NiSbAs (space group P2/m) by DFT-r2SCAN => unscreened Drude plasma energy 4.58 eV, lowest principal unscreened plasma frequency 3.73 eV, energy of the lowest-lying plasmon 18.51 eV, opaque-surface solar absorptance α_sol 40 %, visible light transmission (VLT) through a 10 nm film 13 %, hyperbolic bandwidth 0.00 eV
URhIn (space group P-62m) by DFT-r2SCAN => ΔEf -0.53 eV atom⁻¹
FeRh7 (space group Fm-3m) by DFT-r2SCAN => CIELAB lightness 92, CIE a* -1, CIELAB b* 2, CIELAB chroma 3
Ni2Rh3Pt8 (space group P-1) by DFT-r2SCAN => electric field gradient Vzz at Ni 2.71 ×10²¹ V/m², (Vxx − Vyy)/Vzz at the Ni site 0.70, Ni NQCC (absolute value) 10.6 MHz, highest zero-field quadrupole resonance frequency of the Ni nuclei 5.73 MHz
BaCaTe2 (space group R3m) by r²SCAN+rVV10 => me* in the ab plane 0.49 mₑ, me*[001] 0.74 mₑ
Ta4Mo3 (space group I4/mmm) by DFT-r2SCAN => density of states at the Fermi level 0.88 per eV per atom
BaLaBr5 (space group C2/c) by r²SCAN + spin-orbit coupling => spin splitting of the valence band 0.00 meV, spin-splitting coefficient αVB 0.00 eV Å, spin-splitting energy ΔE (CB) 0.00 meV, linear spin-splitting coefficient of the conduction band 0.00 eV Å
TiPtZnAl (space group F-43m) by DFT-r2SCAN => σ_abs/V for a small spherical nanoparticle in water at λ = 400–700 nm 13 μm²/μm³, σ_abs/V for a small spherical nanoparticle in water at λ = 700–1350 nm 3.9 μm²/μm³
ZnH4C4O4 (space group C2) by DFT-r2SCAN => me* 3.30 mₑ
apatite-type Ba5Mn3O12F by DFT-HSE06 => theoretical bandgap energy 3.64 eV
ZrIn2Al (space group P4/mmm) by DFT-r2SCAN => wavelength at the reflectance minimum 670 nm, R at the reflectance dip 52 %
Y2Au4Zn (space group C2/m) by DFT-r2SCAN => CIELAB lightness 78, CIE a* -1, CIELAB b* 7, CIELAB chroma 7
Zn3PI2Br (space group Pm) by r²SCAN+rVV10 => electron effective mass me* at 7° from the (001) normal 0.20 mₑ, electron m* (∥ b) 0.23 mₑ, effective electron mass at 7° to the a direction 0.27 mₑ
Hg3PuSe2Cl6 (space group C2/m) by r²SCAN+rVV10 => NN Hg–Se separation 2.54 angstrom, NN Pu–Cl separation 2.59 angstrom
Sr2Ta2O7 (space group Cmcm) by DFT-r2SCAN => effective mass of holes in the c direction 1.3 mₑ, hole effective mass along [010] 3.5 mₑ, hole effective mass along a 36 mₑ
TiTa2Ir (space group P4_2/mmc) by DFT-r2SCAN => density of states at the Fermi level 0.56 per eV per atom
C4H6Cl2N2OV (space group P-1) by r²SCAN+rVV10 => cell volume per atom 12.6 Å³/atom [lab value: volume 13.76 Å³/atom (120 K, diffraction)]
Tl2PbHfSe4 (space group C2/c) by DFT-HSE06 => theoretical bandgap energy 1.03 eV
Cr2Rh9Pt (space group P-1) by DFT-r2SCAN => NN Cr–Rh separation 2.62 angstrom, Rh–Rh nearest-neighbor distance 2.63 angstrom, NN Rh–Pt separation 2.67 angstrom
KTl3In2I6 (space group C2/m) by r²SCAN+rVV10 => In NQCC (absolute value) 0.957 MHz, highest zero-field quadrupole resonance frequency of the In nuclei 0.159 MHz
Pb2Cu10O4(SeO3)4Cl7 (space group Cm) by r²SCAN+U+rVV10 => cell volume per atom 17.2 Å³/atom [lab value: Pb2Cu10O4(SeO3)4Cl7 (C2/m): volume 17.64 Å³/atom (293 K, diffraction)]
FeIr3Zn2 (space group Cmmm) by DFT-r2SCAN => 44 component of the elastic stiffness tensor in Voigt notation 137 GPa, 55 component of the elastic stiffness tensor in Voigt notation 143 GPa, 66 component of the elastic stiffness tensor in Voigt notation 67.5 GPa
SrYb(CN2)Br2 (space group Cm) by DFT-r2SCAN => ΔE_hull 34 meV/atom, cohesive energy 4.94 eV atom⁻¹, mass per unit volume 5.10 g cm⁻³, formation energy with SOC -1.538 eV atom⁻¹
eta-Mo4Ni2C by DFT-r2SCAN => wavelength at the reflectance minimum 470 nm, R at the reflectance dip 57 %